| formula | space group | case | functional | remark | calculated electronic band gap [eV] | experimental value |
|---|---|---|---|---|---|---|
| ScGaO3 | R32 | - | HSE06 | - | 5.41 | - |
| PdNiGe$_2$ | P2$_1$/m | -1.5% strain applied along the [010] axis | LDA | - | 0.00 | - |
| Cr$_2$CN | P-6m2 | -1.5% strain applied along the [0001] axis | GGA-PBE | - | 0.00 | - |
| Ta$_2$O$_5$ | Pmm2 | (001) in-plane biaxial strain of +2.4% | PBE0@PBE | - | 4.36 | unstrained Ta2O5 (Amm2): band gap = 4.0 eV (powder, diffuse reflectance) |
| Sr4As2O | I4/mmm | +3% uniaxial strain along [110], other dimensions held | HSE06@PBE | - | 1.89 | - |
| NaAuTe | P63/mmc | +0.5% uniaxial strain along [0001] | vdW-DF | - | 0.00 | - |
| PtPdF8 | C2 | - | HSE06@PBE | doubtful: the step to a band edge, which was taken from another method's bands, may not hold here | 2.27 | - |
| ordered Mg$_{0.5}$Cd$_{0.5}$S | R3m | (10-10) in-plane biaxial strain of +1.5% | GGA-PBE | - | 1.82 | - |
| BaAlBO$_3$F$_2$ | P-62c | - | HSE06@PBE | - | 8.29 | optical gap = 7.52 eV (UV absorption edge) |
| ZnSiN$_2$ | P3m1 | - | PBE+D3 | - | 0.65 | - |
| Al$_2$O$_3$ | R3m | +1.6% strain applied along the [0001] axis | GW (G0W0@PBE) | - | 6.31 | unstrained Al2O3 (R-3c): band gap = 9.0 eV |
| Rb$_2$CuInF$_6$ | Fm-3m | - | HSE06 | - | 1.60 | - |
| AuInAsCl | R3m | - | GGA-PBEsol | doubtful: the gap is so narrow that the bands may be crossed or inverted | 0.05 | - |
| SrAl$_2$HfO$_6$ | P4/mmm | - | HSE06@PBE | - | 3.96 | - |
| cubic ZnS | - | -0.8% strain applied along the [001] axis | GW (G0W0@PBE) | - | 3.11 | unstrained ZnS (sphalerite, F-43m): band gap = 3.6 eV (at Γ) |
| ordered Sn$_{0.5}$Si$_{0.5}$O$_2$ | P-42$_1$m | (001) in-plane biaxial strain of -0.75% | HSE06@PBE | - | 3.65 | - |